First-principles data

When Rh2Sm (Fd-3m) is measured, the volume is 17.61 Å³/atom (diffraction). r2SCAN+D4 gives cubic Laves phase Rh$_{2}$Sm an average volume per atom of 18 A^3/atom.
When RuTi (Pm-3m) is measured, the volume is 14.47 Å³/atom (diffraction). DFT (PBE) gives B2 RuTi an average volume per atom of 15 A^3/atom.
As measured, Ba2ClCsS4Sn (P21/c) has a volume of 30.44 Å³/atom (153 K, diffraction). DFT (PBE) predicts that monoclinic Ba$_{2}$ClCsS$_{4}$Sn (P2$_{1}$/c) has an average volume per atom of 32 A^3/atom.
In experiments on B6Eu (Pm-3m), the volume is 10.51 Å³/atom (diffraction). PBE0 predicts that cubic B$_{6}$Eu (Pm-3m) has an average volume per atom of 10 A^3/atom.
Experimentally, Cu3NbS4 (P-43m) has a volume of 20.80 Å³/atom (294 K, diffraction). HSEsol predicts that sulvanite Cu$_{3}$NbS$_{4}$ (P-43m) has an average volume per atom of 21 A^3/atom.
When CeIn3 (Pm-3m) is measured, the volume is 25.80 Å³/atom (diffraction). B3LYP gives cubic CeIn$_{3}$ (Pm-3m) an average volume per atom of 28 A^3/atom.
As measured, B2Hf (P6/mmm) has a volume of 9.90 Å³/atom (diffraction). revPBE+D3 predicts that AlB2-type B$_{2}$Hf has an average volume per atom of 10 A^3/atom.
In experiments on O21Se6Sr4V2 (Fdd2), the volume is 14.90 Å³/atom (296 K, diffraction). LAK gives orthorhombic O$_{21}$Se$_{6}$Sr$_{4}$V$_{2}$ (Fdd2) an average volume per atom of 15 A^3/atom.
As measured, CdO3Te (Pnma) has a volume of 14.95 Å³/atom (293 K, diffraction). r2SCAN+D3 predicts that β-CdO$_{3}$Te has an average volume per atom of 15 A^3/atom.
r2SCAN+rVV10 gives Laves phase Bi$_{2}$Cs (Fd-3m) an average volume per atom of 38 A^3/atom.
Experimentally, Ca3LiO6Os (R-3c) has a volume of 12.17 Å³/atom (290 K, diffraction). vdW-DF3-opt2 predicts that rhombohedral Ca$_{3}$LiO$_{6}$Os (R-3c) has an average volume per atom of 12 A^3/atom.
Measurements on B3NO10Pb3 (Pnma) find a volume of 13.46 Å³/atom (293 K, diffraction). r2SCAN+D3 predicts that orthorhombic B$_{3}$NO$_{10}$Pb$_{3}$ (Pnma) has an average volume per atom of 13 A^3/atom.
Experimentally, S (R-3) has a volume of 23.56 Å³/atom (183 K, diffraction). vdW-DF3-opt2 predicts that cyclohexasulfur (S) has an average volume per atom of 22 A^3/atom.
In experiments on La3S4 (I-43d), the volume is 23.52 Å³/atom (diffraction). MS2 predicts that Th3P4-type La$_{3}$S$_{4}$ has an average volume per atom of 24 A^3/atom.
When C2La (I4/mmm) is measured, the volume is 16.95 Å³/atom (diffraction). HSE06+D3 gives alpha-C$_{2}$La an average volume per atom of 16 A^3/atom.
MS2 predicts that tetragonal Ag$_{2}$Y (I4/mmm) has an average volume per atom of 21 A^3/atom.
As measured, AgCl6Cs2In (Fm-3m) has a volume of 28.68 Å³/atom (213 K, diffraction). r2SCAN meta-GGA predicts that AgCl$_{6}$Cs$_{2}$In double perovskite has an average volume per atom of 29 A^3/atom.
In the lab, Cr3Ir (Pm-3n) shows a volume of 12.85 Å³/atom (diffraction). r2SCAN meta-GGA predicts that A15 Cr$_{3}$Ir has an average volume per atom of 13 A^3/atom.
In experiments on MgB4 (Pnma), the volume is 9.04 Å³/atom (diffraction). r2SCAN+D3 gives MgB4 (Pnma) an average volume per atom of 9 A^3/atom.
In experiments on Ba2TiO4 (P21/c), the volume is 17.65 Å³/atom (diffraction). DFT (PBE) predicts that Ba2TiO4 (P21/c) has an average volume per atom of 18 A^3/atom.
When SrGeO3 (C2/c) is measured, the volume is 15.91 Å³/atom (293 K, diffraction). r2SCAN meta-GGA gives SrGeO3 (Pm-3m) an average volume per atom of 11 A^3/atom.
Measurements on In2Li2Se6Si (Cc) find a volume of 25.07 Å³/atom (296 K, diffraction). DFT (PBE) predicts that monoclinic In$_{2}$Li$_{2}$Se$_{6}$Si (Cc) has an average volume per atom of 27 A^3/atom.
Measurements on Br2Hg3Se2 (C2/m) find a volume of 28.79 Å³/atom (diffraction). B3LYP gives monoclinic Br$_{2}$Hg$_{3}$Se$_{2}$ (C2/m) (remark: it relaxed far from the starting structure) an average volume per atom of 34 A^3/atom.
In experiments on O7Sr3Ti2 (I4/mmm), the volume is 12.92 Å³/atom (diffraction). PBE+D3 predicts that Ruddlesden–Popper O$_{7}$Sr$_{3}$Ti$_{2}$ has an average volume per atom of 13 A^3/atom.
Experimentally, Pd2Si (P-62m) has a volume of 13.94 Å³/atom (diffraction). r2SCAN meta-GGA predicts that Fe2P-type Pd$_{2}$Si has an average volume per atom of 14 A^3/atom.
In experiments on AsMn (Pnma), the volume is 16.73 Å³/atom (diffraction). PBE+D3 predicts that NiAs-type AsMn has an average volume per atom of 15 A^3/atom.
As measured, InP (F-43m) has a volume of 25.41 Å³/atom (diffraction). B3LYP gives zinc-blende InP (F-43m) an average volume per atom of 27 A^3/atom.
Experiment gives H3O6RbSe2 (P212121) a volume of 13.74 Å³/atom (diffraction). DFT-LDA predicts that orthorhombic H$_{3}$O$_{6}$RbSe$_{2}$ (P2$_{1}$2$_{1}$2$_{1}$) has an average volume per atom of 12 A^3/atom.
When Dy4GaS9Sb (Aea2) is measured, the volume is 21.73 Å³/atom (293 K, diffraction). rVV10 predicts that orthorhombic Dy$_{4}$GaS$_{9}$Sb (Aea2) has an average volume per atom of 22 A^3/atom.
When MoO4Pb (I41/a) is measured, the volume is 14.90 Å³/atom (diffraction). optB88-vdW gives wulfenite (MoO$_{4}$Pb) an average volume per atom of 15 A^3/atom.
When AsS2Tl (P21/c) is measured, the volume is 25.76 Å³/atom (diffraction). r2SCAN+D3 predicts that monoclinic AsS$_{2}$Tl (P2$_{1}$/c) has an average volume per atom of 26 A^3/atom.
Experiment gives AgF (Fm-3m) a volume of 14.89 Å³/atom (diffraction). revPBE predicts that rock-salt AgF (Fm-3m) has an average volume per atom of 17 A^3/atom.